{"compound": "tetragonal scandium indium aluminum nitride Sc3InAlN5", "space_group": "I4mm", "system": "(110) face, thickness t = 4.4 Å", "method": "PBEsol", "calculated min. direct gap [eV]": 0.730}
{"compound": "rhombohedral zinc bismuth telluride ZnBi2Te4", "space_group": "R-3m", "method": "revPBE", "remark": "doubtful: the gap is so narrow that the bands may be crossed or inverted", "calculated min. direct gap [eV]": 0.360}
{"compound": "θ-aluminum(III) oxide", "space_group": "C2/m", "system": "(100) face, thickness t = 17.4 Å", "method": "HSE06", "calculated min. direct gap [eV]": 6.152, "lab value": "bulk Al2O3 (hR10, R-3c): band gap 8.7 eV (ceramic, >99% purity)"}
{"compound": "tetragonal TiCs2BrICl4", "space_group": "I4mm", "method": "B3LYP", "calculated min. direct gap [eV]": 2.598}
{"compound": "cubic strontium difluoride", "system": "(311) face, thickness t = 10.6 Å", "method": "WC", "calculated min. direct gap [eV]": 5.832}
{"compound": "In3P2As", "space_group": "P3m1", "system": "(11-20) surface, 6.3 Å film", "method": "PBEsol", "calculated min. direct gap [eV]": 0.803}
{"compound": "hexagonal indium(II) sulfide", "space_group": "P6_3/mmc", "method": "HSEsol", "calculated min. direct gap [eV]": 1.576, "lab value": "InS (orthorhombic, Pnnm): smallest direct gap 2.58 eV (single crystal, 10 K, optical absorption)"}
{"compound": "monoclinic Bi2Sb4Se3Te6", "space_group": "C2/m", "system": "2D sheet, 1 layer thick", "method": "HSE06@PBE", "calculated min. direct gap [eV]": 1.401}
{"compound": "orthorhombic gallium aluminum arsenide Ga3Al2As5", "space_group": "Imm2", "system": "(100) face, thickness t = 8.1 Å", "method": "PBE0@PBE", "calculated min. direct gap [eV]": 2.411, "lab value": "Al0.40Ga0.60As (alloy, F-43m): band gap 1.92 eV (film, 296 K, band-edge photoluminescence peak energy, composition by AES)"}
{"compound": "trigonal magnesium cadmium sulfide MgCdS2", "space_group": "P3m1", "system": "(11-20) face, thickness t = 4.1 Å", "method": "HSE06", "calculated min. direct gap [eV]": 3.928}
{"compound": "zincblende aluminium arsenide", "space_group": "F-43m", "system": "(110) face, thickness t = 8.1 Å", "method": "PBE0@PBE", "calculated min. direct gap [eV]": 2.985, "lab value": "bulk AlAs (F-43m): smallest direct gap 3.0 eV (300 K)"}
{"compound": "orthorhombic cadmium mercury fluoride Cd2HgF6", "space_group": "Immm", "system": "(100) face, thickness t = 7.7 Å", "method": "PBEsol", "calculated min. direct gap [eV]": 2.036}